Simulation summary

Task: estimate the r²SCAN result for the (100) surface of TiNbO4 (space group Imm2) (7.8 Å film).
Answer: calculated bandgap energy 0.0 eV

Task: estimate the PBEsol result for the (11-20) facet of ordered In0.5Sc0.5N (space group P3m1, trigonal) (film thickness 7.1 Å).
Answer: calculated bandgap energy 1.3 eV

Q: What does HSE06 give for the (11-20) facet of ordered In0.6Al0.4P0.4As0.6 (space group R3m, rhombohedral) (film thickness 4.1 Å)?
A: The calculated bandgap energy is 2.5 eV.

Q: What does r²SCAN give for Tl2ScAlF8 (space group I4/mmm, tetragonal)?
A: The calculated bandgap energy is 4.8 eV.

Task: estimate the r²SCAN result for ordered Cd0.5Mg0.25Zn0.25Te (space group P-42m, tetragonal).
Answer: calculated bandgap energy 1.8 eV

Task: estimate the revPBE+D3(BJ) result for the (1 0 0) facet of In3PAsSb (space group Imm2, orthorhombic) (film thickness 8.7 Å).
Answer: calculated bandgap energy 0.7 eV

Task: estimate the HSE06 result for the (010) surface of TiO2 (space group Pnma) (9.4 Å film).
Answer: calculated bandgap energy 4.5 eV
As measured, bulk TiO2 (phase not stated) has a band gap of 3.0 eV (298 K).

Task: estimate the PBE result for GeO2 (space group R32, rhombohedral).
Answer: calculated bandgap energy 3.0 eV
Experiment gives GeO2 (rutile, P42/mnm) a band gap of 4.68 eV (10 K, optical absorption).

Task: estimate the HSE06@PBE result for ordered CdSe0.75S0.25 (space group P-43m, cubic).
Answer: calculated bandgap energy 1.5 eV

Q: What does PBE give for the (11-20) facet of TaSiC2 (space group P63mc, hexagonal) (film thickness 8.0 Å)?
A: The calculated bandgap energy is 0.0 eV.

Task: estimate the HSE06 result for BiSbSe2Te (space group R3m, rhombohedral).
Answer: calculated bandgap energy 0.7 eV
Measurements on BiSbSe2Te (tetradymite solid solution, R-3m) find a band gap of 0.3 eV (77 K, scanning tunneling spectroscopy).

Task: estimate the HSE06@PBE result for a sheet of CdI2-type HfSe2 (5-layer-thick film).
Answer: calculated bandgap energy 1.1 eV
Measurements on bulk HfSe2 (CdI2 type, P-3m1) find a band gap of 1.13 eV (indirect, optical absorption).